DFT results

At the MACE-MPA-0 (machine-learned potential) level, cubic Al (space group No. 225) shows a volume of 16.5 Å³/atom. Measurements on Al (Fm-3m) find a volume of 16.60 Å³/atom (diffraction).
According to r2SCAN, a freestanding sheet of Cd1 F2 (uniaxial strain εxx = +0.8%, x ∥ shortest lattice vector) has an ionization energy of 9.12 eV.
According to GW (G0W0 from PBE), Cd3S2Se (space group P3m1) has a calculated band gap of 1.50 eV.
At the LAK level, SC16 AlAs shows a hole mass (harmonic mean over directions) of 0.230 m_e.
At the rev-vdW-DF2 level, orthorhombic Hf1 Nb1 Si4 Ta2 (space group No. 25) (remark: doubtful: it includes the strain energy of another functional's geometry) shows an energy of formation of -0.32 eV/atom.
According to PBEsol, rhombohedral N2 Si1 Zn1 (space group No. 160) has a bulk modulus of 185 GPa.
At the PBEsol level, matlockite (PbFCl) (space group No. 129) (at 2 gigapascals) shows a melting point of 978.7 K. As measured, PbFCl (P4/nmm) at ambient pressure has a melting point of 874 K.
According to PBE, tetragonal Ca1 O2 Zn1 (space group No. 141) has a calculated band gap of 2.59 eV.
At the SevenNet-0 (machine-learned potential) level, orthorhombic P4 Sr3 (space group No. 43) shows an energy of formation of -0.98 eV/atom.
According to vdW-DF-C09, rhombohedral ordered InTe0.5Se0.5 (space group No. 160) (remark: without LO-TO splitting) has a top optical phonon of 214 cm-1.
At the GFN1-xTB (tight binding) level, Ti (space group P6/mmm) (+1.6% biaxial strain in the (11-20) plane, other dimensions held) (remark: without LO-TO splitting) shows a top optical phonon of 268 cm-1.
According to PBE, tetragonal Al2 Ga1 N7 Sc4 (space group No. 107) (under biaxial strain of +0.75% in the (110) plane) has a lattice constant a of 3.133 Å, a lattice constant c of 30.41 Å, a density of 4.470 g/cm³, a mean distance to the nearest neighbour of 2.088 Å, a shortest distance from N to its first shell of neighbours of 1.975 Å and a longest distance from N to its first shell of neighbours of 2.387 Å.
According to PBEsol, trigonal Mo2 Ni1 (space group No. 164) has a density of states within about 0.2 eV of the Fermi level of 1.056 states/eV per atom, a Drude plasma energy (mean over directions) of 6.724 eV, a Drude plasma energy (in the basal plane) of 7.667 eV, a Drude plasma energy (along c) of 4.248 eV, a resistivity times mean free path, ρλ (mean over directions) of 6.041 10⁻¹⁶ Ω m² and a resistivity times mean free path, ρλ (in the basal plane) of 4.815 10⁻¹⁶ Ω m².
According to PBE+D3(BJ), trigonal Nb1 Re1 S2 Se2 (space group No. 156) has an energy of formation of -0.64 eV/atom.
At the r2SCAN level, monoclinic C1 N5 Zr6 (space group No. 10) (uniaxial strain ε = +3.6% along [100]) shows a longest distance from N to its first shell of neighbours of 2.387 Å and a mean transverse strain of -0.842 %.
According to r2SCAN, a freestanding sheet of Nb1 Re1 S4 has an ionization energy of 5.96 eV.
According to r2SCAN, trigonal Bi1 Ge2 Sb1 Se5 (space group No. 156) has a mean electron mass of 0.17 m_e.
At the PBEsol level, NaCl-type AgCl shows a calculated smallest direct gap of 3.068 eV. When it is measured, the smallest direct gap is 5.15 eV.
According to PBE+D3(BJ), In6GaAlP8 (space group Pm) has a hole mass (harmonic mean over directions) of 0.207 m_e.
At the GW (G0W0 from PBEsol) level, orthorhombic Ge3 Si2 Sn1 (space group No. 44) (uniaxial strain ε = -3% along [010]) shows a calculated smallest direct gap of 0.934 eV.
At the MACE-MPA-0 (machine-learned potential) level, rhombohedral Li2 Mo1 O6 Zr1 (space group No. 146) shows an elastic constant C44 of 55.37 GPa, a Poisson's ratio (Hill average) of 0.258, a longitudinal speed of sound in a polycrystal of 6.312 km/s, a transverse speed of sound in a polycrystal of 3.606 km/s and an elastic Debye temperature of 532.3 K.
At the LDA level, rhombohedral Pb1 Se2 Sr1 (space group No. 166) (with the lattice vectors of CaPbSe2) shows a shear modulus (Hill average) of 34.58 GPa, a Young's modulus (Hill average) of 90.10 GPa, an elastic constant C11 of 119.0 GPa, an elastic constant C12 of 40.73 GPa and an elastic constant C13 of 65.52 GPa.
At the PBE level, B2 MgAg (space group No. 221) (remark: without LO-TO splitting) shows a top optical phonon of 196 cm-1.
At the PBE level, trigonal Au1 Br2 Cu1 (space group No. 156) (remark: without LO-TO splitting) shows a top optical phonon of 178 cm-1.
According to GFN1-xTB (tight binding), rhombohedral ordered Ge0.75Si0.25 (space group No. 160) (under biaxial strain of -2.4% in the (11-20) plane) has a volume of 23.1 Å³/atom.
According to PBE, Cs3BiSbBr9 (space group P3m1) has an energy of formation of -1.33 eV/atom.
At the WC level, orthorhombic perovskite ScAlO3 (remark: doubtful: it includes the strain energy of another functional's geometry) shows an energy relative to the R3 structure of -76.27 meV/atom.
According to GW (G0W0 from PBE), alpha-CsPbI3 has a calculated smallest direct gap of 2.167 eV.
At the PBE level, tetragonal C1 Co1 O2 Sr1 (space group No. 123) shows an energy of formation of -0.65 eV/atom.
According to PBEsol, monoclinic La1 Mo2 V1 (space group No. 10) (remark: without LO-TO splitting) has a top optical phonon of 250 cm-1.
At the PBE+D3(BJ) level, rhombohedral Cl1 In1 Li1 P1 (space group No. 160) (at 8 gigapascals) shows a change in volume of -19.57 %.
At the PBE level, monoclinic As5 Ga4 In2 P1 (space group No. 6) shows an energy of formation of -0.30 eV/atom.